RbScF₄ [Pmmn, orthorhombic] was studied in r2SCAN+rVV10, where its cell volume per atom equals 16.1 Å3/atom.
Within r²SCAN, Po₂S₃ [Pnma, orthorhombic] is found to have a cell volume per atom of 27.8 Å3/atom.
Within r²SCAN, Sc2Fe3Al [P63/mmc] is found to have a cell volume per atom of 15.3 Å3/atom.
Within r²SCAN, LiSrP [Pnma] is found to have a cell volume per atom of 21.7 Å3/atom.
Within GGA-PBE, Cr₂RhPt₅ [I4/mmm, tetragonal] is found to have a cell volume per atom of 14.8 Å3/atom.
Within r²SCAN, YGeTe [P4/nmm, tetragonal] is found to have a cell volume per atom of 25.6 Å3/atom.
NbTe₂Cl₆ [C2/m, monoclinic] was studied in r2SCAN+rVV10, where its cell volume per atom equals 30.0 Å3/atom.
Cs₃AsBr₃Cl₃ [R3c, rhombohedral] was studied in r2SCAN+rVV10, where its cell volume per atom equals 39.3 Å3/atom.
CsSrBi [F4̄3m, cubic] was studied in r2SCAN+rVV10, where its cell volume per atom equals 50.7 Å3/atom.
Within r2SCAN+rVV10, Tl₂Hg₃Te₄ [P4₂/nnm, tetragonal] is found to have a cell volume per atom of 32.7 Å3/atom. When Tl2Hg3Te4 (C2/c) is measured, the volume is 31.42 Å³/atom (293 K, diffraction).
Within r2SCAN+rVV10, NpAuSn [F4̄3m, cubic] is found to have a cell volume per atom of 26.1 Å3/atom.
Within r²SCAN, RbLiLu₂O₄ [R3m, rhombohedral] is found to have a cell volume per atom of 14.4 Å3/atom.
Within r²SCAN, CaIn₂Te₄ [I4̄, tetragonal] is found to have a cell volume per atom of 39.7 Å3/atom.
Sr₂Fe₃O₆Cl [P2₁, monoclinic] was studied in r²SCAN, where its cell volume per atom equals 18.8 Å3/atom.
CaIrSn3 [P3121] was studied in GGA-PBE, where its cell volume per atom equals 24.5 Å3/atom.
Ba₃Tm₂O₆ [R3̄m, rhombohedral] was studied in r²SCAN, where its cell volume per atom equals 19.3 Å3/atom.
Within r2SCAN+rVV10, Pb2GaO3Br [P3] is found to have a cell volume per atom of 22.1 Å3/atom.
Eu2Pd5AuH [Pmmm] was studied in r²SCAN, where its cell volume per atom equals 16.4 Å3/atom.
Within r²SCAN, BaF₂ [P4₂/mnm, tetragonal] is found to have a cell volume per atom of 23.8 Å3/atom. In the lab, BaF2 (Fm-3m) shows a volume of 19.86 Å³/atom (diffraction).
Within r²SCAN, LaPtGe [P6̄m2, hexagonal] is found to have a cell volume per atom of 23.0 Å3/atom.
Within r2SCAN+U, MnMo₂O₈ [P1̄, triclinic] is found to have a cell volume per atom of 11.1 Å3/atom.
Sr2CeO4 [I4/mmm] was studied in GGA-PBE, where its cell volume per atom equals 18.0 Å3/atom.
Within r²SCAN, KTaO₃ [Ima2, orthorhombic] is found to have a cell volume per atom of 15.5 Å3/atom. In experiments on KTaO3 (Pm-3m), the volume is 12.69 Å³/atom (298 K, diffraction).
RbBiTh₂S₆ [C2/m, monoclinic] was studied in HSE06+D3, where its cell volume per atom equals 30.7 Å3/atom.
Mg₄N₂S [P2/m, monoclinic] was studied in r²SCAN, where its cell volume per atom equals 15.4 Å3/atom.
Within HSE, AcCuMgSe₃ [Cmcm, orthorhombic] is found to have a cell volume per atom of 22.9 Å3/atom.
Bi₄CuCoO₈ [P4̄, tetragonal] was studied in r²SCAN, where its cell volume per atom equals 15.4 Å3/atom.
LuScCo₄B₄ [P4/mmm, tetragonal] was studied in r²SCAN, where its cell volume per atom equals 10.6 Å3/atom.
Within r²SCAN, MgRhPb [Pnma, orthorhombic] is found to have a cell volume per atom of 19.1 Å3/atom.
Within r²SCAN, LaHo₃S₆ [P2₁/m, monoclinic] is found to have a cell volume per atom of 23.7 Å3/atom.
CrB₄ [Pnnm, orthorhombic] was studied in GGA-PBE, where its cell volume per atom equals 7.3 Å3/atom. Experimentally, CrB4 (Immm) has a volume of 7.48 Å³/atom (293 K, diffraction).
TlVI₃ [P6₃/mmc, hexagonal] was studied in GGA-PBE, where its cell volume per atom equals 36.8 Å3/atom.